GeS2-II
functional: PBEsol+SOC
calculated minimum direct band gap: 2.601 eV

MgHgS2 (space group P-4m2), +1% biaxial strain in the (001) plane
functional: hybrid DFT (HSE06)
calculated minimum direct band gap: 2.091 eV

2H-MoSSe (space group P63mc), +2% biaxial strain parallel to (0001)
functional: GFN1-xTB (tight binding)
remark: doubtful: it relaxed to a cell whose proportions differ from the given one's by over 8%
calculated minimum direct band gap: 1.079 eV

YNiSb (space group F-43m), at 1.5 GPa
functional: BLYP
calculated minimum direct band gap: 1.163 eV

rock-salt MgSe
functional: HSE06@PBE
calculated minimum direct band gap: 3.599 eV
measured: MgSe (zinc blende, F-43m): band gap = 4.05 eV (300 K)

Be2C (space group Fm-3m), uniaxially strained by +1.6% along [111], zero transverse strain
functional: GW (G₀W₀@PBE)
calculated minimum direct band gap: 4.983 eV

ordered In0.5Al0.5P (space group P3m1), +1.6% (0001) biaxial strain, out-of-plane dimension fixed
functional: GLLB-SC
calculated minimum direct band gap: 2.579 eV
measured: In0.5Al0.5P (zincblende random alloy, F-43m): smallest direct gap = 2.6 eV (film, low-temperature optical absorption)

MgZnSe2 (space group P3m1), -1% biaxial strain in the (0001) plane
functional: HSE06@PBE
calculated minimum direct band gap: 2.690 eV

3C-SiC (space group F-43m), +3.6% shear strain between [001] and [110]
functional: PBE0
calculated minimum direct band gap: 6.217 eV
measured: unstrained SiC (cubic, F-43m): smallest direct gap = 6.0 eV (300 K)

ordered In0.5Ga0.5N (space group R3m), uniaxial [0001] strain of +1.5%
functional: HSE06@PBE
calculated minimum direct band gap: 1.118 eV
measured: In0.5Ga0.5N (alloy, wurtzite, P63mc): band gap = 1.75 eV (film, 295 K, optical absorption)

laurite (RuS2)
functional: revTPSS
calculated minimum direct band gap: 0.854 eV
measured: smallest direct gap = 1.85 eV

rhombohedral LaAlO3, at p = 12 GPa
functional: HSE06@PBE
calculated minimum direct band gap: 5.552 eV
measured: LaAlO3 (perovskite, R-3c) at ambient pressure: band gap = 5.6 eV

defect chalcopyrite CdAl2Se4
functional: HSE06@PBE
calculated minimum direct band gap: 2.991 eV
measured: band gap = 3.08 eV (13 K, optical energy gap)

BeZn2S2Se (space group P3m1)
functional: HSE06@PBE
calculated minimum direct band gap: 3.128 eV

zinc-blende GaP (space group F-43m), +1.2% biaxial strain in the (001) plane
functional: PBE0@PBE
calculated minimum direct band gap: 3.270 eV
measured: unstrained GaP (F-43m): smallest direct gap = 2.88 eV (0 K, optical absorption)

antifluorite Na2S (space group Fm-3m), +2% biaxial strain in the (001) plane
functional: DFT (PBEsol)
calculated minimum direct band gap: 2.304 eV